First-principles data

We ran HSE06 on Ti4Ge3SiO16 (space group P-42m) and found that its calculated band gap with spin-orbit coupling is 3.86 eV, its density is 4.50 g/cm³ and its energy above competing phases is 83 meV/atom.
When Li5Sc4NbRh4CdSn5 (space group Cm) is calculated with r2SCANh, the calculated band gap with spin-orbit coupling is 0.91 eV, the density is 7.03 g/cm³ and the energy above competing phases is 12 meV/atom.
When ordered In0.4Al0.6As (space group Imm2, No. 44) is calculated with r2SCANh, the calculated band gap with spin-orbit coupling is 1.86 eV and the energy above competing phases is 7 meV/atom.
We ran HSE06 (with r2SCAN's spin-orbit coupling added) on Cd17Ge2Te17 (space group Pmm2, No. 25) (gap: HSE06, wavelength: 589, thickness: 500) and found that its calculated band gap with spin-orbit coupling is 0.81 eV and its calculated excess of the least direct gap over the band gap with spin-orbit coupling is 0.00 eV.
We ran HSE06 on La2YTa3O12 (space group C2/c) and found that its calculated band gap with spin-orbit coupling is 5.70 eV.
We ran HSE06 on SrLaZrTaO4N2 (space group Pc) and found that its calculated band gap with spin-orbit coupling is 2.57 eV.
When InGa5N6 (space group Pmc21) (temperature: 300, bands: hse06, carriers: holes, doping: 19) is calculated with derived from HSE06 and from r2SCAN's bands fitted to HSE06's (with spin-orbit coupling), the calculated band gap with spin-orbit coupling is 2.61 eV.
When GdAu3O6 (space group P-1, No. 2) is calculated with HSE06, the calculated band gap with spin-orbit coupling is 2.10 eV.
When Hf2TiNb3O9N3 (space group P21, No. 4) is calculated with HSE06, the calculated band gap with spin-orbit coupling is 3.24 eV, the density is 7.66 g/cm³ and the energy above competing phases is 109 meV/atom.
When Cs8TlPb6BiO12 (space group R3, No. 146) is calculated with HSE06, the calculated band gap with spin-orbit coupling is 1.64 eV, the density is 6.16 g/cm³ and the energy above competing phases is 11 meV/atom.
When ZnGaGeN3 (space group C2221, No. 20) (temperature: 300, carriers: electrons, doping: 19) is calculated with r2SCAN's bands with HSE06's correction to the gap (with spin-orbit coupling), the calculated band gap with spin-orbit coupling is 2.89 eV. Experimentally, ZnGaGeN3 (alloy, P63mc) has a band gap of 3.03 eV (diffuse reflectance).
We ran r2SCAN's bands with HSE06's correction to the gap (with spin-orbit coupling) on TiRhBi (space group F-43m, No. 216) (temperature: 600, carriers: electrons, doping: 19) and found that its calculated band gap with spin-orbit coupling is 1.23 eV.
When Y2GeI2 (space group R-3m) (temperature: 900, carriers: electrons, doping: 19) is calculated with r2SCAN's bands with HSE06's correction to the gap (with spin-orbit coupling), the calculated band gap with spin-orbit coupling is 0.48 eV.
When Tb4FeCr3O12 (space group P2/m) is calculated with HSE06 (remark: 4f levels left out), the calculated band gap with spin-orbit coupling is 2.90 eV.
When Pb15TiO17 (space group Pmm2, No. 25) is calculated with HSE06, the calculated band gap with spin-orbit coupling is 1.88 eV.
When Sn4Ge4SeS7 (space group P21, No. 4) is calculated with HSE06, the calculated band gap with spin-orbit coupling is 1.20 eV.
When Cu2CdP8 (space group P21/c, No. 14) (temperature: 300, carriers: holes, doping: 19) is calculated with r2SCAN's bands with HSE06's correction to the gap (with spin-orbit coupling), the calculated band gap with spin-orbit coupling is 1.29 eV.
When Cs4KBaNi6O12 (space group P-1) is calculated with r2SCANh, the calculated band gap with spin-orbit coupling is 1.77 eV, the density is 5.08 g/cm³ and the energy above competing phases is 51 meV/atom.
We ran HSE06 on Sr2CaHgB4O10 (space group P-1, No. 2) and found that its calculated band gap with spin-orbit coupling is 4.00 eV.
We ran r2SCAN's bands with HSE06's correction to the gap (with spin-orbit coupling) on Sc3InO6 (space group R3, No. 146) (temperature: 900, carriers: electrons, doping: 19) and found that its calculated band gap with spin-orbit coupling is 5.66 eV.
When Zn2GaSbO6 (space group R3) (temperature: 300, bands: hse06, carriers: electrons, doping: 19) is calculated with derived from HSE06 and from r2SCAN's bands fitted to HSE06's (with spin-orbit coupling), the calculated band gap with spin-orbit coupling is 3.48 eV.